Calculated properties

Task: estimate the LAK result for TiAgNiGa (F-43m).
Answer: density of states within about 0.2 eV of the Fermi energy 0.468 states/eV per atom and Fermi velocity averaged over the Fermi surface 3.369 10⁵ m/s

Task: estimate the r2SCAN result for AlCo<sub>5</sub> (P-62m).
Answer: density of states within about 0.2 eV of the Fermi energy 0.657 states/eV per atom, spin polarisation near the Fermi level -56.67 % and max. atomic spin moment m<sub>s</sub> 1.787 Bohr magnetons

Q: What does LDA give for 1T-VTe2 (P-3m1) (+1.5% biaxial strain in the (0001) plane)?
A: The density of states within about 0.2 eV of the Fermi energy is 0.869 states/eV per atom, the Fermi velocity averaged over the Fermi surface is 2.907 10⁵ m/s, the spin polarisation near the Fermi level is -0.02 % and the max. atomic spin moment m<sub>s</sub> is 0.168 Bohr magnetons.

Task: estimate the LAK result for α-tungsten diphosphide.
Answer: density of states within about 0.2 eV of the Fermi energy 0.263 states/eV per atom

Q: What does HSE06 give for AgZrSc<sub>4</sub> (P4/mmm) (+1.6% equibiaxial strain in (001))?
A: The density of states within about 0.2 eV of the Fermi energy is 0.838 states/eV per atom, the E(ε) − E(0) is 4.380 meV atom⁻¹ and the mean biaxial stress (tension positive) is 1.742 GPa.

Task: estimate the mBEEF result for ordered In<sub>0.5</sub>Ga<sub>0.5</sub>P<sub>0.5</sub>Sb<sub>0.5</sub> (Pmmm).
Answer: density of states within about 0.2 eV of the Fermi energy 0.462 states/eV per atom and Fermi velocity averaged over the Fermi surface 8.849 10⁵ m/s

Task: estimate the rMS-RPBEl result for Ga<sub>3</sub>Au<sub>4</sub>MgCa<sub>2</sub> (P-4m2).
Answer: density of states within about 0.2 eV of the Fermi energy 0.429 states/eV per atom

Task: estimate the r²SCAN+rVV10 result for B2 AuTi (Pm-3m) (at p = 2.5 GPa).
Answer: density of states within about 0.2 eV of the Fermi energy 0.785 states/eV per atom, Fermi velocity averaged over the Fermi surface 3.589 10⁵ m/s, spin polarisation near the Fermi level 21.21 % and max. atomic spin moment m<sub>s</sub> 0.867 Bohr magnetons
In experiments on AuTi (orthorhombic Pmma) at ambient pressure, the ordered moment is 0.15 μB (for Ti, neutron diffraction).

Task: estimate the r2SCAN result for Ga<sub>5</sub>N<sub>2</sub>PAs<sub>2</sub> (R3m).
Answer: density of states within about 0.2 eV of the Fermi energy 0.055 states/eV per atom

Q: What does LDA give for Al<sub>4</sub>PtSc<sub>2</sub>Ge<sub>2</sub> (I4/mmm)?
A: The density of states within about 0.2 eV of the Fermi energy is 0.408 states/eV per atom.

Task: estimate the PBEsol result for PbAu<sub>6</sub>Ti (C2/m).
Answer: density of states within about 0.2 eV of the Fermi energy 0.451 states/eV per atom

Q: What does r2SCAN give for GaHg<sub>2</sub>PtGd<sub>4</sub> (Pmmm) (uniaxial [010] strain of -1.5%)?
A: The density of states within about 0.2 eV of the Fermi energy is 0.740 states/eV per atom, the spin polarisation near the Fermi level is 22.00 %, the max. atomic spin moment m<sub>s</sub> is 7.217 Bohr magnetons, the E(ε) − E(0) is 0.517 meV atom⁻¹ and the longitudinal stress in uniaxial tension (+) or compression (−) is -0.528 GPa.

Task: estimate the PBEsol+U result for TaZrSr<sub>2</sub>O<sub>6</sub> (Fm-3m).
Answer: density of states within about 0.2 eV of the Fermi energy 0.186 states/eV per atom

Task: estimate the TM result for B2 GaRu (Pm-3m) (+1.5% equibiaxial strain in (001)).
Answer: density of states within about 0.2 eV of the Fermi energy 0.884 states/eV per atom, Fermi velocity averaged over the Fermi surface 4.849 10⁵ m/s, E(ε) − E(0) 5.857 meV atom⁻¹ and mean biaxial stress (tension positive) 4.391 GPa

Task: estimate the HSE06 result for ordered LaGe<sub>0.25</sub>Si<sub>0.75</sub> (Pmm2) (-1.5% equibiaxial strain in (001)).
Answer: density of states within about 0.2 eV of the Fermi energy 0.689 states/eV per atom, E(ε) − E(0) 5.960 meV atom⁻¹ and mean biaxial stress (tension positive) -2.448 GPa

Task: estimate the r2SCAN result for Pt<sub>2</sub>HfSe<sub>5</sub>Te (P3m1) (remark: doubtful: the average over energy may be far from the value at the Fermi level itself, and can even change the other way).
Answer: density of states within about 0.2 eV of the Fermi energy 0.101 states/eV per atom

Q: What does PBEsol give for SrAg<sub>4</sub>CS (P-6m2)?
A: The density of states within about 0.2 eV of the Fermi energy is 0.246 states/eV per atom.

Q: What does r2SCAN give for CoPd (R-3m) (at 9 GPa)?
A: The density of states within about 0.2 eV of the Fermi energy is 0.987 states/eV per atom, the Fermi velocity averaged over the Fermi surface is 3.940 10⁵ m/s, the spin polarisation near the Fermi level is -74.79 % and the max. atomic spin moment m<sub>s</sub> is 2.060 Bohr magnetons.
Measurements on CoPd (alloy, Fm-3m) at ambient pressure find an ordered moment of 2 μB (for Co, neutron diffuse scattering).

Q: What does PBEsol+D3(BJ) give for CuO (copper(II) oxide) (R3m)?
A: The density of states within about 0.2 eV of the Fermi energy is 1.105 states/eV per atom.

Task: estimate the r2SCAN result for Pt<sub>3</sub>Ag<sub>4</sub> (Imm2).
Answer: density of states within about 0.2 eV of the Fermi energy 0.529 states/eV per atom

Task: estimate the TM result for ordered In<sub>0.5</sub>Al<sub>0.5</sub>Te (R-3m).
Answer: density of states within about 0.2 eV of the Fermi energy 0.245 states/eV per atom and Fermi velocity averaged over the Fermi surface 6.799 10⁵ m/s

Q: What does WC give for ZnGaCuPt (F-43m)?
A: The density of states within about 0.2 eV of the Fermi energy is 0.281 states/eV per atom and the Fermi velocity averaged over the Fermi surface is 11.21 10⁵ m/s.

Task: estimate the optB88-vdW result for Rh<sub>2</sub>YB<sub>2</sub>C (I4/mmm) (at p = 20 GPa).
Answer: density of states within about 0.2 eV of the Fermi energy 0.323 states/eV per atom

Q: What does optB88-vdW give for SnZnGePAs (P1) (-2% equibiaxial strain in (001))?
A: The density of states within about 0.2 eV of the Fermi energy is 0.062 states/eV per atom.

Q: What does HSE06 give for Hf2PdO (Cmcm) (on the lattice of Hf2PdN)?
A: The density of states within about 0.2 eV of the Fermi energy is 0.236 states/eV per atom.

Task: estimate the AM05 result for Ti<sub>5</sub>Co<sub>4</sub>Ta (P4/mmm).
Answer: density of states within about 0.2 eV of the Fermi energy 1.116 states/eV per atom

Task: estimate the r2SCAN result for In<sub>3</sub>CuPt<sub>2</sub>La<sub>3</sub> (P-62m) (strained +1.5% in shear between [0001] and [1-100]).
Answer: density of states within about 0.2 eV of the Fermi energy 0.567 states/eV per atom, E(ε) − E(0) 0.779 meV atom⁻¹ and shear component of the stress tensor 0.705 GPa

Task: estimate the r2SCAN result for InRhMg<sub>2</sub> (Cmcm).
Answer: density of states within about 0.2 eV of the Fermi energy 0.407 states/eV per atom

Task: estimate the r2SCAN result for In<sub>2</sub>PdRh (P4/mmm) (initial space group P4/mmm, form 2).
Answer: density of states within about 0.2 eV of the Fermi energy 0.475 states/eV per atom, Fermi velocity averaged over the Fermi surface 5.329 10⁵ m/s, Hill-averaged shear modulus G<sub>H</sub> 37.48 GPa, Young's modulus E in the Hill approximation 103.8 GPa, elastic stiffness coefficient c<sub>11</sub> 179.3 GPa and elastic stiffness coefficient c<sub>12</sub> 131.3 GPa

Q: What does HSE06 give for Rh2NiSe6 (C2/m)?
A: The density of states within about 0.2 eV of the Fermi energy is 0.211 states/eV per atom.

Q: What does PBEsol give for Zr<sub>2</sub>S<sub>3</sub> (C2/m) (uniaxial [100] strain of -0.75%)?
A: The density of states within about 0.2 eV of the Fermi energy is 0.439 states/eV per atom, the E(ε) − E(0) is 0.406 meV atom⁻¹ and the longitudinal stress in uniaxial tension (+) or compression (−) is -0.921 GPa.

Task: estimate the HSE06 result for NbCo4Pt (F-43m) (+3% biaxial strain in the (001) plane, other dimensions held).
Answer: density of states within about 0.2 eV of the Fermi energy 0.376 states/eV per atom, spin polarisation near the Fermi level -61.19 % and max. atomic spin moment m<sub>s</sub> 2.139 Bohr magnetons